Computed values

PBE+D3(BJ) run on ReSSe [P-3m1], sheet, 3 layers (remark: doubtful) finished: electron work function = 4.13 eV
PBE0@PBE run on corundum-type In2O3 [R-3c] finished: calculated minimum vertical band gap = 3.114 eV [observed: In2O3 (Ia-3): band gap = 2.7 eV]
DFT-PBEsol run on bcc iron(001) slab [Im-3m, #229], 14.2 Å slab (remark: doubtful: it includes the strain energy of another functional's geometry) finished: E_surf = 3.03 J/m2 [observed: Fe (δ, Im-3m): mean surface energy = 2.08 J/m² (solid at melting point)]
rVV10 run on TiPtSi2, (010) film, about 11 Å thick (on the ordered crystal's own axes) finished: density of states within about 0.2 eV of the Fermi energy = 0.762 states/eV per atom
PBE+D3(BJ) run on YOI [P4/nmm] finished: mean atomic volume = 23.2 Å³/atom
DFT-PBE run on In2PSb(11-20) slab [R3m, #160], 6.7 Å slab finished: average nearest-neighbour interatomic distance = 2.644 angstrom, distance between the top and bottom atomic planes of the slab = 5.279 angstrom, shortest nearest-neighbor distance = 2.544 angstrom
PET-OMat-S (machine-learned potential) run on TiSn3S4TeSe3 [R3m, #160] finished: arithmetic mean of the Voigt and Reuss shear moduli = 16.96 GPa, Hill-averaged Young's modulus = 43.81 GPa, elastic stiffness c11 = 55.89 GPa, elastic stiffness c12 = 20.65 GPa, elastic stiffness c13 = 23.57 GPa, elastic stiffness c33 = 70.98 GPa
DFT-PBE run on lanthanum chloride [P-3, #147], point defect S(Cl), 1 of 18 replaced finished: substitutional energy = 2.79 eV
DFT-PBE run on cadmium platinum fluoride (CdPtF6) [R-3, #148], point defect In(Pt), 1 of 4 replaced finished: calculated widest band gap in the vicinity of the Fermi level = 1.976 eV, calculated energy gap between occupied and unoccupied states = 0.000 eV
PW91 run on hafnium nickel silicide (HfNiSi) [F-43m, #216], (110) face, 10.1 Å slab finished: electron work function = 3.67 eV
r2SCAN+rVV10 run on HfZr2S6 [P-3m1], (11-20) surface, 9.4 Å film (remark: doubtful: it includes the strain energy of another functional's geometry) finished: E_surf = 0.09 J/m2
DFT-PBEsol run on TiSi3O8 [Cmmm], neutral O vacancy (site 3 of 3), 24-atom cell finished: mean outward relaxation of the nearest neighbours around the defect = 0.032 angstrom, maximum change in position of a host atom = 0.109 angstrom
PBE0@PBE run on tetragonal silver gallium sulfide(110) slab, 4.1 Å slab finished: calculated energy band gap = 4.32 eV [observed: bulk AgGaS2 (I-42d): band gap = 2.7 eV (77 K, photoluminescence excitation)]
DFT-PBE run on scandium aluminate [R3c, #161], neutral point defect V(Al), 40 atoms per supercell finished: net spin magnetisation per cell = 3 μB, maximum spin magnetic moment on a single atom = 0.450 μB
DFT-HSE06 run on SnBiSbTe4 [R3m, #160], two-dimensional structure, 1 ML (remark: doubtful) finished: electron affinity (EA) = 4.30 eV
DFT-PBEsol run on Ge2SiC [P3m1], Al substituting for Si, 1 in 9 finished: substitutional energy = 0.20 eV
DFT-PBEsol run on cadmium mercury telluride (Cd4HgTe5) [I-4, #82] finished: mean atomic volume = 34.2 Å³/atom
DFT-r2SCAN run on hafnium tantalum niobium carbide (HfTa2Nb2C5) [Imm2, #44], (010) face, 6.7 Å slab (remark: doubtful: the k-mesh, or the interpolation on it, may be too coarse) finished: density of states within about 0.2 eV of the Fermi energy = 0.281 states/eV per atom
DFT-r2SCAN run on Ge11Si [P3m1], neutral Ge vacancy (site 5 of 11), 48-atom cell, Si-rich (remark: doubtful: it includes the strain energy of another functional's geometry) finished: energy of formation = 2.88 eV
DFT-PBEsol run on niobium molybdenum nitride (NbMoN2) [Pmm2, #25], point defect C(N) (next to 2 Mo and 4 Nb), doped with 12.5% carbon finished: a-axis length = 2.826 angstrom, b lattice parameter = 2.900 angstrom, c-axis length = 5.021 angstrom, average nearest-neighbor distance at the 6-coordinate dopant site = 2.190 angstrom, relative change in volume per atom = 0.435 %
DFT-PBE run on vanadium(II) fluoride(001) slab [P4_2/mnm, #136], 8.2 Å slab finished: electron work function = 2.54 eV
PET-OMAD-S (machine-learned potential) run on Sc2CSe(11-20) slab [R3m, #160], 11.4 Å slab finished: E_surf = -0.03 J/m2
PET-MAD-S 1.6 (machine-learned potential) run on Al6Sb2PAs3 [P31m, #157] finished: E_f = -0.48 eV atom⁻¹
DFT (LDA) run on barium strontium silicide (Ba2SrSi6) [P-3m1, #164], (11-20) face, 8.0 Å slab (remark: doubtful) finished: density of states within about 0.2 eV of the Fermi energy = 0.331 states/eV per atom